trigonal magnesium silver telluride MgAg2Te2 (P-3m1, No. 164) / r²SCAN (remark: doubtful) / mean electron mass 0.22 electron masses
monoclinic NiCuAg3 intermetallic (Cm, No. 8) / LDA / density of states within about 0.4 eV of the Fermi level 0.587 states/eV per atom
monoclinic zirconium sulfide ZrS3 (P21/m, No. 11), -2% [100] uniaxial strain / GFN1-xTB (tight binding) (remark: doubtful: it relaxed to a cell whose proportions differ from the given one's by over 8%; without LO-TO splitting) / top optical phonon 457 cm⁻¹ [lab value: unstrained ZrS3 (ZrSe3 type, P21/m): highest zone-centre phonon 530 cm⁻¹ (Ag mode, S-S pair stretch, Raman)]
monoclinic tin silicide Sn2Si (C2/m, No. 12) / HSE06 / volume 29.3 Å³ per atom
CaNiZn4 (P-6m2), on the lattice of CaNiCu4 / BLYP / density of states within about 0.2 eV of the Fermi level 0.504 states/eV per atom
tetragonal strontium rhodium iron boride SrRhFeB2 (I-4m2, No. 119) / SevenNet-l3i5 (machine-learned potential) / bulk modulus 83 GPa
monoclinic NaC2O2 (C2/m, No. 12) / PBEsol / volume 12.9 Å³ per atom
HfNbW2C4 (Cmmm) / TM / energy of formation -0.37 eV per atom
MgSc2O4 (Imma) / PBEsol / bulk modulus 160 GPa
CaMnS2O8 (C2/m), on the lattice of CaCoS2O8 / PBEsol / lowest optical phonon at the zone centre (negative if imaginary) -66.31 cm⁻¹
trigonal indium copper sulfide InCuS2 (P3m1, No. 156) / DD-RSH-CAM / calculated smallest direct gap 2.052 eV [lab value: InCuS2 (chalcopyrite, I-42d): band gap 1.55 eV (single crystal, optical absorption)]
Ca4TeO3 (Pm-3m) / LDA (remark: doubtful: it includes the strain energy of another functional's geometry) / energy of formation -2.18 eV per atom
cubic IrNiCuAl intermetallic (F-43m, No. 216) / PBEsol+DMFT / largest lasting moment of a d shell in the paramagnet 0.103 μB / largest instantaneous moment of a d shell 0.984 μB / mass enhancement of the quasiparticles 1.260
TiAuAl (I4mm) / PBEsol / energy of formation -0.47 eV per atom
hexagonal nickel indium germanide Ni3In2Ge (P6/mmm, No. 191) / SevenNet-0 (machine-learned potential) / elastic constant C44 24.22 GPa / Poisson's ratio (Hill average) 0.389 / longitudinal speed of sound in a polycrystal 4.472 km/s / transverse speed of sound in a polycrystal 1.907 km/s / elastic Debye temperature 252.1 K
Ga3Al3As4Sb2 (Cm) / r²SCAN / volume 24.9 Å³ per atom
orthorhombic lead cadmium sulfide Pb2CdS3 (Immm, No. 71) / MACE-MPA-0 (machine-learned potential) / bulk modulus 52 GPa
triclinic AgSO4 (P-1, No. 2) / r²SCAN / density of states within about 0.4 eV of the Fermi level 0.316 states/eV per atom
cubic PtIn2 intermetallic (Fm-3m, No. 225) / LDA / volume 21.1 Å³ per atom [lab value: volume 21.48 Å³/atom (diffraction)]
tetragonal MgZnY4Sc2N2 (I4/mmm, No. 139) / r²SCAN / volume 20.8 Å³ per atom
monoclinic vanadium molybdenum niobium sulfide VMoNbS6 (Cm, No. 8), +1% isotropic strain within the (001) plane / HSE06+D3(BJ) / volume 17.0 Å³ per atom
orthorhombic PbGe2Si2 (Imm2, No. 44) / PET-OMAD-S (machine-learned potential) / bulk modulus 59 GPa
YNiInSi2 (I-4m2) / r²SCAN / density 6.028 g/cm³ / mean distance to the nearest neighbour 2.556 Å / lattice constant a 4.005 Å / lattice constant c 10.94 Å / mean distance from the In site to its 4 nearest neighbours 2.551 Å
orthorhombic S (Cmme, No. 67), 2 GPa / rVV10 / calculated band gap 0.51 eV [lab value: S (Fddd) at ambient pressure: band gap 2.65 eV (direct)]
NiAs-type MgSe / PBEsol on HSE06 bands+SOC / electron mobility at 300 K (mean over directions) 124.1 cm²/(V s) / electron mobility at 300 K (in the basal plane) 113.2 cm²/(V s) / electron mobility at 300 K (along c) 145.8 cm²/(V s) / hole mobility at 300 K (mean over directions) 20.01 cm²/(V s) / hole mobility at 300 K (in the basal plane) 24.75 cm²/(V s) / hole mobility at 300 K (along c) 10.53 cm²/(V s)
tetragonal zirconium tungsten cobalt silicide ZrWCoSi2 (I-4m2, No. 119) / r²SCAN / density of states within about 0.2 eV of the Fermi level 0.575 states/eV per atom / spin polarisation near the Fermi level -18.06 % / largest spin moment on one atom 1.565 μB
cubic ordered Al0.25In0.75P (P-43m, No. 215) / PBEsol (remark: doubtful) / static permittivity 13.0
tetragonal Bi2O2Te (I4/mmm, No. 139), -1.6% isotropic strain within the (001) plane / PBEsol (remark: without LO-TO splitting) / top optical phonon 414 cm⁻¹
CdI2-type VI2 / r2SCAN+D3(BJ) / volume 32.3 Å³ per atom
orthorhombic tantalum boride TaB (Cmcm, No. 63) / LDA (VWN) / density of states within about 0.2 eV of the Fermi level 0.215 states/eV per atom / mean Fermi velocity 6.531 10⁵ m/s
RbSc2Cl7 (Cmmm), +3% biaxial strain in the (001) plane, other dimensions held / PBEsol / energy relative to the unstrained cell 13.74 meV/atom / mean in-plane stress, positive in tension 2.644 GPa
HfTaCu (P4/mmm) / r²SCAN / density of states within about 0.2 eV of the Fermi level 0.890 states/eV per atom / Drude plasma energy (mean over directions) 4.139 eV / Drude plasma energy (in the basal plane) 4.378 eV / Drude plasma energy (along c) 3.615 eV / resistivity times mean free path, ρλ (mean over directions) 10.35 10⁻¹⁶ Ω m² / resistivity times mean free path, ρλ (in the basal plane) 8.997 10⁻¹⁶ Ω m²